First-principles data

According to r2SCAN meta-GGA, phi-In2Ag has an atomic volume of 22.4 A^3/atom. When it is measured, the volume is 22.17 Å³/atom (diffraction).